Calculated properties

Q: What does r2SCAN, against HSE06's band edges give for Bi on Sn's site in BeSnAsP in Cc?
A: The donor transition level below the conduction band minimum is 0.80 eV, the trap depth of the deepest defect level, relative to the nearest band edge is 0.59 eV, the defect emission peak energy is 0.67 eV and the classical capture barrier is 0.83 eV.

Q: What does r2SCAN give for a (0001) slab of praseodymium cobalt iodide (Pr2Co2I) in P6_3/mmc, #194?
A: The surface formation energy is 0.38 J/m^2.

Q: What does r2SCAN give for a (2 1 0) slab of terbium magnesium germanide (Tb2MgGe2) in P4/mbm, #127?
A: The surface formation energy is 1.38 J/m^2.

Task: estimate the r2SCAN result for erbium palladium antimonide (Er3Pd8Sb4) in Fm-3m, #225.
Answer: formation energy from the elements -0.89 eV atom⁻¹

Task: estimate the r2SCAN result for Lu4Zr3O12 in P-1.
Answer: shear modulus G 82 GPa and E-modulus 212 GPa

Q: What does r2SCANh give for titanium molybdenum sulfide (Ti15MoS32) in R-3m, #166 (spin-unpolarized)?
A: The theoretical bandgap is 0.00 eV.

Q: What does r2SCAN+rVV10 give for a (1 1 2) slab of RbSH in I4/m, #87?
A: The surface formation energy is 0.28 J/m^2.

Task: estimate the r2SCAN result for Ti2Sn intermetallic in I4/mcm, #140.
Answer: formation energy from the elements -0.19 eV atom⁻¹

Q: What does r2SCAN give for LiNiBi2 intermetallic in P-3m1, #164?
A: The shear modulus G is 25 GPa and the E-modulus is 64 GPa.

Q: What does r2SCAN give for a (1 1 3) slab of Fe3Pd8 intermetallic in C2/m, #12?
A: The surface formation energy is 1.60 J/m^2.

Task: estimate the r2SCAN result for a (10-14) slab of MgZnTeSe in R3m, #160.
Answer: surface formation energy 0.58 J/m^2

Q: What does r2SCAN give for Mn2CoAl in F-43m?
A: The ρ_calc is 6.54 g cm⁻³, the energy relative to competing phases is 29 meV atom⁻¹, the cohesive energy (E_coh) is 3.98 eV atom⁻¹ and the density of states at the Fermi energy is 0.22 per eV per atom.

Q: What does r2SCAN, against HSE06's band edges give for the point defect Ti_Zr in Ruddlesden-Popper Ba2ZrO4?
A: The donor transition level below the conduction band minimum is 3.92 eV, the acceptor level position above Ev is 4.13 eV and the trap depth of the deepest defect level, relative to the nearest band edge is 0.69 eV.

Q: What does HSE06 give for barium calcium zirconium oxide (Ba3CaZr4O12) in I4mm, #107?
A: The theoretical bandgap is 4.77 eV.

Q: What does r2SCAN give for strontium zirconium oxide (SrZr5O11) in P2_1/c, #14?
A: The depth of the hole polaron level is 2.51 eV and the STH binding energy is 1.032 eV.

Q: What does r2SCAN give for a (1 1 0) slab of calcium gallium arsenide (Ca5Ga2As6) in Pbam, #55 (remark: may be polar)?
A: The surface formation energy is 0.78 J/m^2.

Task: estimate the HSE06 result for barium silver mercury fluoride (BaAg2HgF6) in Cmmm, #65.
Answer: theoretical direct band gap 2.12 eV and theoretical electronic band gap Eg with SOC included 2.07 eV

Task: estimate the r2SCAN result for BaCrReO6 in P312.
Answer: net spin moment 0.00 μB per atom

Task: estimate the r2SCAN result for Ca3Ti2O7 in Cmc21.
Answer: volume per atom 11.9 Å^3/atom

Q: What does r2SCAN give for bismuth titanium ruthenium oxide (Bi7TiRu16O48) in P-31m, #162?
A: The ρ_calc is 7.28 g cm⁻³, the energy relative to competing phases is 54 meV atom⁻¹ and the cohesive energy (E_coh) is 4.81 eV atom⁻¹.

Q: What does r2SCAN+U+rVV10 give for CuVO(SeO3)2 in P21/c?
A: The volume per atom is 13.0 Å^3/atom.
In the lab, it shows a volume of 13.36 Å³/atom (diffraction).

Q: What does r2SCAN+rVV10 give for yttrium aluminum nitride (Y4AlN3) in P6_3/mmc, #194?
A: The ρ_calc is 5.08 g cm⁻³, the energy relative to competing phases is 88 meV atom⁻¹, the cohesive energy (E_coh) is 6.01 eV atom⁻¹ and the density of states at the Fermi energy is 0.25 per eV per atom.

Task: estimate the r2SCAN result for the (012) surface of Sr2CaPd3O6 in Fmmm (remark: may be polar).
Answer: surface formation energy 1.03 J/m^2

Task: estimate the r2SCAN result for hafnium manganese silicide (HfMn6Si6) in P6/mmm, #191.
Answer: shear modulus G 133 GPa and E-modulus 320 GPa

Task: estimate the r2SCAN result for a (01-15) slab of α-Al2O3 in R-3c, #167.
Answer: surface formation energy 2.26 J/m^2
In the lab, Al2O3 (R-3c) shows a mean surface energy of 1 J/m² (from equilibrium with liquid nickel, sessile drop).

Task: estimate the r2SCAN result for a (10-10) slab of CaNd5In3 intermetallic in P-62m, #189 (remark: on the CaNdIn side of (10−10), with the saddle 0.76 eV below the gas).
Answer: H2O dissociation barrier starting from the gas-phase molecule at the r2SCAN level 0.00 eV

Q: What does r2SCAN give for a (0 0 1) slab of yttrium selenide (Y5Se3) in Pnma, #62?
A: The vacuum work function is 3.10 eV.

Q: What does HSE06's gap, shifted by Allen-Heine-Cardona theory (PBEsol) and a learned potential's expansion (of a structure that only it relaxed) give for ordered Sr0.5Ca0.5F2 in P4/mmm, #123?
A: The theoretical energy gap (T = 300 K) is 8.08 eV.

Q: What does DD-RSH-CAM with spin-orbit coupling give for xenotime YPO4 in I4_1/amd, #141?
A: The theoretical bandgap is 10.04 eV.
In experiments on YPO4 (I41/amd), the optical gap is 8.55 eV (powder, 7 K, exciton peak in VUV luminescence excitation spectrum).

Task: estimate the r2SCAN result for a (0 1 1) slab of CaPtZn2 intermetallic in Pnma, #62.
Answer: vacuum work function 2.71 eV

Task: estimate the r2SCAN result for a dilute Ge impurity in TaRu7 intermetallic in P-6m2, #187.
Answer: Ge solution enthalpy -0.47 eV, heat of solution of germanium at its solubility limit 0.62 eV and misfit volume of Ge 0.8 Å^3

Q: What does r2SCAN give for sodium chromium oxide (Na4CrO4) in P-1, #2 (remark: the magnetic order is undecided)?
A: The maximum local moment m_max is 1.48 μB, the saturation magnetization is 0.00 T and the E(lowest non-FM order) − E(FM) is 0.0 meV per magnetic atom.